Calculated properties

HLE17 predicts that CrPbZnMgO6 (R3) (remark: doubtful) has a mean electron mass of 4.53 m_e.
GGA-PBEsol gives TaFePb2O6 (Pmm2) (uniaxially strained by +1% along [001]) (remark: not the ground state) a density of states within about 0.2 eV of the Fermi level of 0.303 states/eV per atom, a spin polarisation near the Fermi level of -49.10 %, a largest spin moment on one atom of 3.360 μB, an energy relative to the unstrained cell of 0.596 meV/atom and a uniaxial stress, positive in tension of 1.584 GPa. As measured, unstrained TaFePb2O6 (alloy, R3m) has an ordered moment of 3.08 μB (for Fe, 10 K, neutron powder diffraction).
r²SCAN predicts that C2H7N3Se2 (P-1) (remark: doubtful: it includes the strain energy of another functional's geometry) has an energy of formation of 0.02 eV/atom.
GGA-PBEsol gives Ga2In5PSb6 (R3m) a volume of 31.5 Å³/atom.